First-principles data

| Formula | Space group | System | Functional | Mean atomic volume [Å3/atom] | experiment |
|---|---|---|---|---|---|
| trimethylamine borane (C₃H₁₂BN) | R3m | - | PET-OMAD-S+D3(BJ) (machine-learned potential) | 7.4 | volume 8.25 Å³/atom (150 K, diffraction) |
| Co4 Ni1 Pt3 | Immm | - | SevenNet-l3i5 (machine-learned potential) | 12.6 | - |
| Nb1 Pt1 S6 Sn1 | P3m1 | under 4 GPa pressure | LDA | 17.6 | - |
| TiFe3Al2 | P4/mmm | -3.6% biaxial strain in the (001) plane | PBEsol | 11.4 | - |
| Al1 Co1 Fe1 Ga1 Ni2 Zr2 | Pmm2 | - | SevenNet-0 (machine-learned potential) | 14.1 | - |
| PF3 | Ama2 | -0.75% biaxial strain in the (100) plane | r2SCAN+D3(BJ) | 16.1 | - |
| Bi2 Cd1 Zn2 | P-3m1 | - | PET-OMAD-S (machine-learned potential) | 25.2 | - |
| ordered Hg₀.₃₇₅Mg₀.₆₂₅S₀.₈₇₅Se₀.₁₂₅ | P3m1 | - | PET-MAD-S 1.6 (machine-learned potential) | 24.4 | - |
| CuAl2-type AgIn₂ | - | +1.5% uniaxial deformation along [001] | PET-MAD-S 1.6 (machine-learned potential) | 22.6 | unstrained AgIn2 (I4/mcm): volume 22.17 Å³/atom (diffraction) |
| Br1 C6 Cl4 N1 O1 | P2₁ | - | LDA | 14.9 | - |
| WC-type molybdenum phosphide | - | - | PET-MAD-S 1.6 (machine-learned potential) | 14.4 | volume 14.35 Å³/atom (diffraction) |
| carbon diselenide (CSe₂) | Pa-3 | under 0.5 GPa pressure | rVV10 | 27.8 | - |